Computed values

| Formula | Symmetry | System | experiment | Theory | Remark | Result |
|---|---|---|---|---|---|---|
| Zr6Au2Cu | C2/m | - | - | PBE | - | E_f -0.33 eV per atom |
| tetragonal WO₃ | P4̄2₁m, no. 113 | +2.4% (001) biaxial strain | unstrained WO3 (P21/c): volume 13.22 Å³/atom (diffraction) | PBE | - | average volume per atom 14.5 Å^3/atom |
| rhombohedral TiAl₂SrO₆ | R32, no. 155 | - | - | HSEsol | - | computed band gap Eg 3.02 eV |
| monoclinic ZnSnMgO₃ | Cm, no. 8 | under 8 GPa | - | PBEsol | doubtful: the gap is so narrow that the bands may be crossed or inverted | computed band gap Eg 0.04 eV |
| monoclinic Ga₄ISe₂S | Cm, no. 8 | - | - | PW91 | doubtful: it includes the strain energy of another functional's geometry | E_f -0.35 eV per atom |
| rhombohedral Bi₂Ag | R3̄m, no. 166 | - | - | r2SCAN+rVV10 | doubtful | average band velocity magnitude at EF 11.51 10⁵ m/s |
| CaMnBi2 | P4/nmm | - | - | PW91 | not the ground state; doubtful: it includes the strain energy of another functional's geometry | E_f -0.21 eV per atom |
| 1T-HfS2 | P-3m1 | - | bulk modulus 31.9 GPa | PET-OMAD-S+D3(BJ) (machine-learned potential) | - | K0 50 GPa |